DFT results

Task: estimate the r2SCAN result for the Ta-Cu-Al compound Ta$_5$CuAl$_4$ [P4/mmm, No. 123].
Answer: mean atomic volume 16.2 Å^3/atom

Q: What does PBE0-1/3 give for C$_5$H$_5$NTe$_3$ [P$\bar{1}$, No. 2] (at p = 1.5 GPa) (remark: doubtful)?
A: The calculated electronic band gap is 1.77 eV.

Q: What does r2SCAN give for silver gold bismuth oxide (AgAu$_3$Bi$_4$O$_8$) [R$\bar{3}$m, No. 166]?
A: The effective mass of electrons is 0.44 m_e.

Task: estimate the PBEsol+DMFT result for MoS2 [R-3m].
Answer: largest lasting magnetic moment of any d shell in the paramagnetic regime 0.131 μ_B, highest instantaneous on-site magnetic moment of the d electrons 1.765 μ_B and quasiparticle mass enhancement 1/Z 1.083

Q: What does PBEsol give for a sheet of indium telluride (InTe)?
A: The ionization potential is 5.48 eV.

In experiments on HgS (F-43m), the volume is 25.05 Å³/atom (diffraction).
Q: What does r2SCAN give for HgS [I-4m2]?
A: The mean atomic volume is 26.2 Å^3/atom.

Q: What does HSE06 give for tin telluride (Sn$_2$Te$_3$) [P1, No. 1]?
A: The unit-cell parameter a is 6.502 Å, the cell parameter along the b axis is 6.582 Å, the lattice constant c is 9.437 Å, the crystal density is 6.134 g/cm^3, the average nearest-neighbor distance ⟨d$_{NN}$⟩ is 2.878 Å and the shortest Sn–X distance (X in the first shell) is 2.925 Å.

Task: estimate the PET-OMat-S (machine-learned potential) result for YWN3 [R3c].
Answer: Hill shear modulus 50.12 GPa, isotropic Young's modulus in the Voigt–Reuss–Hill (VRH) scheme 136.9 GPa, elastic modulus C$_{11}$ 360.0 GPa, elastic modulus C$_{12}$ 164.7 GPa, elastic modulus C$_{13}$ 91.99 GPa and elastic modulus C$_{33}$ 203.8 GPa